| Formula | Space group | Case | Method | Remark | Result | measured |
|---|---|---|---|---|---|---|
| CoRu | Pm-3m | on the lattice of CoFe | PBE | - | net moment 0.76 μB per atom | - |
| YCI | - | freestanding sheet, biaxially strained in plane by +1.2% | PBE | - | density of states within about 0.2 eV of the Fermi level 0.303 states/eV per atom; energy relative to the unstrained cell 1.777 meV/atom; mean in-plane stress, positive in tension 1.064 N/m | - |
| 2H-tungsten diselenide | P63/mmc | +3% (0001) biaxial strain | PBE+D3(BJ) | - | computed smallest direct gap 1.225 eV | unstrained WSe2 (P63/mmc): smallest direct gap = 1.69 eV (0 K, reflectance of the A exciton) |
| NaMoV5O15 | Cm | - | r2SCAN | - | largest spin moment on one atom 0.910 μB | - |
| ZrSi3O8 | Pm | - | PBEsol | - | volume 14.0 Å³ per atom | - |
| CaFe2OS2 | Pmmn | - | PBEsol | - | density 3.891 g/cm³; mean distance to the nearest neighbour 2.075 Å; lattice constant a 3.542 Å; lattice constant b 9.111 Å; lattice constant c 6.133 Å; mean distance from the Ca site to its 2 nearest neighbours 2.267 Å | - |
| Fe2B (diiron boride) | I4/mcm | AFM, alternating (001) planes | LDA | doubtful | net moment 0.00 μB per atom | Fe2B (I4/mcm): saturation moment per atom = 1.27 μB (0 K, absolute saturation) |
| Ga2InP2As | Imm2 | - | PBE+D3(BJ) | - | computed smallest direct gap 0.704 eV | - |
| CaCu2Si2 | I4/mmm | at 6 GPa | LDA | - | change in volume -4.801 % | - |
| beta-cesium chloride | - | - | r2SCAN | - | density 3.248 g/cm³; mean distance to the nearest neighbour 3.504 Å; lattice constant a 7.009 Å; mean distance from the Cs site to its 6 nearest neighbours 3.504 Å | density = 3.23 g/cm³ (halite type, high-temperature phase), a = 7.034 Å (rock-salt) |
| CuGaSSe | P3m1 | -0.5% (11-20) biaxial strain | PET-OMat-S (machine-learned potential) | - | energy relative to the unstrained cell 0.302 meV/atom; mean in-plane stress, positive in tension -0.440 GPa | - |
| Fe2Ni | P-3m1 | -2.4% (0001) biaxial strain | PBE | - | strain normal to the (0001) plane 1.262 % | - |